{"formula": "demicheleite-(Cl) (BiSCl)", "case": "under uniaxial strain of -1.5% in the [010] direction", "xc": "r2SCAN+rVV10", "theoretical smallest direct gap [eV]": 2.226, "measured": "unstrained BiSCl (Pnma): band gap = 1.9 eV (powder)"}
{"formula": "O6 Pb2 Sn1 Zr1", "sg": "P4/mmm", "xc": "MS2", "theoretical smallest direct gap [eV]": 2.448}
{"formula": "S2 Se2 Sn1 Zr1", "sg": "C2", "case": "under uniaxial strain of -1.5% in the [010] direction", "xc": "PBE", "theoretical smallest direct gap [eV]": 1.064}
{"formula": "Bi1 O4 Sb1", "sg": "Cmmm", "case": "+1.6% (001) biaxial strain", "xc": "GW (G0W0 from PBE)", "theoretical smallest direct gap [eV]": 2.782}